Calculated properties

We ran r²SCAN+rVV10 on GaAl5Sb6 (P31m) and found that its G-modulus is 32 GPa and its Young's modulus is 81 GPa.

We ran r2SCAN meta-GGA on orthorhombic BeAl4P4Se (Pmn21, orthorhombic) and found that its density ρ is 2.66 g/cm³, its energy above the lowest-energy combination of other phases is 17 meV/atom and its E_coh is 4.19 eV per atom.

We ran r2SCAN meta-GGA on the (100) facet of tetragonal Ca2Al6O11 (P42/mnm, tetragonal) and found that its valence band maximum below the vacuum level is 4.25 eV.

When orthorhombic La5As4Se (Immm, orthorhombic) is calculated with r²SCAN+rVV10, the density ρ is 6.11 g/cm³, the energy above the lowest-energy combination of other phases is 4 meV/atom, the E_coh is 5.57 eV per atom and the density of states at the Fermi energy is 0.23 per eV per atom.

We ran r2SCAN meta-GGA on the (210) facet of monoclinic Nb3VWReB4 (Pm, monoclinic) and found that its surface energy is 3.17 J/m2.

When orthorhombic inverse perovskite Ca3GeO (Pnma, orthorhombic) is calculated with DD-RSH-CAM with spin-orbit coupling, the computed energy band gap is 0.56 eV. Experiment gives Ca3GeO (Imma) an optical gap of 0.8 eV (from a Tauc plot for a direct gap, at room temperature, by diffuse reflectance, on a pressed powder).

When AgHg2InSe4 (Cm) is calculated with r²SCAN+rVV10, the bulk elastic modulus is 45 GPa.

We ran r2SCAN meta-GGA on the (112) facet of double perovskite Ca3WO6 and found that its surface energy is 1.18 J/m2.